Benchmark for C5H9Br4FeN2 (P21)

Volume
- calculated, r2SCAN+rVV10: 14.48 Å³/atom
- expt.: 15.59 Å³/atom (298 K, diffraction)
- expt.: 15.59 Å³/atom (300 K, diffraction)